Calculated properties

crystal  symmetry  system  method  remark  result  lab value
HfZr2S3Se3  R3, No. 146  -  r²SCAN  -  direction-averaged hole mass m_h (harmonic mean) 0.351 m0  -
Ni3Ag5  Cmmm  spins ferromagnetic  GGA-PBEsol  -  E_form 0.23 eV per atom  -
rutile-type ZrO2  P4_2/mnm, No. 136  -  r²SCAN  -  mean atomic volume 12.9 Å³/atom  ZrO2 (P21/c): volume 11.72 Å³/atom (diffraction)
RbCuMnTe2  I-4m2, No. 119  -  MS-PBEl  -  largest atomic spin magnetic moment 4.299 μB  -
HgCl2  R-3m, No. 166  -  rev-vdW-DF2  -  calculated minimum direct band gap 2.017 eV  HgCl2 (Pnma): optical gap 4.45 eV (300 K, optical absorption edge)
RbK4CuAs2  R-3m  -  MACE-MPA-0 (machine-learned potential)  -  E_form -0.33 eV per atom  -
BaSrZrTiO6  F-43m, No. 216  +1.5% uniaxial strain along [001]  r²SCAN  doubtful  direction-averaged hole mass m_h (harmonic mean) 1.266 m0  -
Ir4Sb4SeS3  R3, No. 146  -  SevenNet-0 (machine-learned potential)  -  E_form -0.46 eV per atom  -
Ge5Si4C3  Pm, No. 6  +5.4% shear strain between [001] and [010]  r²SCAN  -  calculated band-gap energy 0.00 eV  -
UPd2Ge2  I4/mmm, No. 139  -  BEEF-vdW  -  magnetization M 0.00 μB per atom  -
HgBeP  P6_3/mmc, No. 194  -  GGA-PBEsol  -  electronic DOS in a window of about ±0.2 eV centered on the Fermi energy 0.282 states/eV per atom  -
Sr3LiPd3  Cmcm  -  GGA-PBEsol  -  electronic DOS in a window of about ±0.4 eV centered on the Fermi energy 0.420 states/eV per atom  -